DFT results

cubic Ga<sub>4</sub>FeMn<sub>3</sub>Co<sub>8</sub> in Pm-3m | DFT-r2SCAN | volume 11.6 Å³ per atom
tetragonal Sc<sub>2</sub>KRbAs<sub>2</sub>O in I4mm | DFT-r2SCAN | volume 24.0 Å³ per atom
tetragonal AlNi<sub>4</sub>Y<sub>2</sub>Si<sub>3</sub> in P-4m2 | BEEF-vdW | volume 15.3 Å³ per atom
NbP2 in C2/m, +1% biaxial strain in the (001) plane | HSE03 (remark: doubtful: the cell isn't fully relaxed) | volume 16.0 Å³ per atom
orthorhombic Zn<sub>2</sub>AgMgTe<sub>4</sub> in Ama2 | HSEsol | volume 29.7 Å³ per atom
NiAs-type ScTe in P63/mmc | DFT-PBEsol | volume 24.4 Å³ per atom
monoclinic CuGe<sub>2</sub>As<sub>3</sub> in Cc | DFT-PBEsol | volume 22.0 Å³ per atom
C12H32N2O9 in C2 | rVV10 (remark: doubtful) | volume 7.9 Å³ per atom; vs observed: volume = 8.25 Å³/atom (120 K, diffraction)
1T-Sc<sub>2</sub>CCl<sub>2</sub> | r2SCAN+D3(BJ) | volume 18.0 Å³ per atom
tetragonal AgPt<sub>4</sub>Sr<sub>2</sub>Sb<sub>3</sub> in P-4m2, -1.5% uniaxial strain along [001] | DFT-r2SCAN | volume 22.7 Å³ per atom
monoclinic SnCd<sub>4</sub>SiO<sub>8</sub> in P2/m | DFT-PBEsol | volume 11.8 Å³ per atom
tetragonal TcRb<sub>2</sub>CsO<sub>4</sub> in I-42m | MACE-MPA-0 (machine-learned potential) | volume 23.2 Å³ per atom
scheelite-type MoCaO<sub>4</sub>, +1% biaxial strain in the (001) plane | SevenNet-0 (machine-learned potential) | volume 13.7 Å³ per atom; vs observed: unstrained MoCaO4 (I41/a): volume = 12.98 Å³/atom (diffraction)
Pd2MnGa in Fm-3m, at 20 GPa | optB86b-vdW | volume 13.1 Å³ per atom
tetragonal Al<sub>2</sub>CoRu<sub>2</sub> in I4/mmm | PET-OMat-S (machine-learned potential) | volume 13.5 Å³ per atom
monoclinic SnNi<sub>5</sub> in C2/m | MACE-MPA-0 (machine-learned potential) | volume 12.2 Å³ per atom
orthorhombic PdAg<sub>2</sub>O<sub>2</sub> in Immm | DFT-PBEsol | volume 13.3 Å³ per atom; vs observed: volume = 13.56 Å³/atom (diffraction)
Ag4Co in Ibam, +0.75% uniaxial strain along [100] | EAM (force field) | volume 16.7 Å³ per atom
trigonal Cu<sub>5</sub>Ru<sub>4</sub>Co<sub>3</sub> in P3m1 | DFT-r2SCAN | volume 12.3 Å³ per atom
β-TaNO in P2<sub>1</sub>/c | DFT-HSE06 | volume 10.6 Å³ per atom; vs observed: volume = 10.76 Å³/atom (diffraction)
Zn2Gd in Fd-3m | DFT-PBEsol | volume 18.5 Å³ per atom
cubic SnCd<sub>3</sub>Te<sub>4</sub> in Pm-3m | rSCAN | volume 29.0 Å³ per atom
triclinic C<sub>8</sub>H<sub>16</sub>N<sub>2</sub>O<sub>8</sub>S<sub>2</sub> in P-1, at 4 GPa | rVV10 | volume 8.0 Å³ per atom; vs observed: C8H16N2O8S2 (P-1) at ambient pressure: volume = 9.32 Å³/atom (295 K, diffraction)
PbHgSe2 in P3m1 | DFT-PBEsol | volume 29.1 Å³ per atom
monoclinic Ta<sub>3</sub>ZrC<sub>4</sub> in C2/m, -0.8% uniaxial strain along [100] | DFT-PBEsol | volume 11.3 Å³ per atom
hexagonal Ni<sub>3</sub>TiGe<sub>2</sub> in P6<sub>3</sub>/mmc | DFT-r2SCAN | volume 12.6 Å³ per atom
BaAg2SiTe3Se in Cmm2 | DFT-r2SCAN | volume 30.9 Å³ per atom
orthorhombic Ni<sub>2</sub>Y<sub>7</sub>TeSe in Imm2, -0.5% uniaxial strain along [001] | MACE-MPA-0 (machine-learned potential) | volume 25.6 Å³ per atom
Al3InN4 in Pm-3m | DFT-r2SCAN | volume 9.6 Å³ per atom
orthorhombic In<sub>2</sub>SrO<sub>4</sub> in Ama2, +0.75% biaxial strain in the (001) plane | DFT-r2SCAN | volume 17.8 Å³ per atom; vs observed: unstrained In2SrO4 (Pnma): volume = 13.10 Å³/atom (diffraction)
Mo2Ni in I4/mcm, -1.6% biaxial strain in the (001) plane | DFT-r2SCAN | volume 13.7 Å³ per atom
rhombohedral Sn<sub>5</sub>S<sub>2</sub>Se<sub>2</sub>Te in R3m, +0.8% biaxial strain in the (10-10) plane | DFT-PBEsol | volume 26.3 Å³ per atom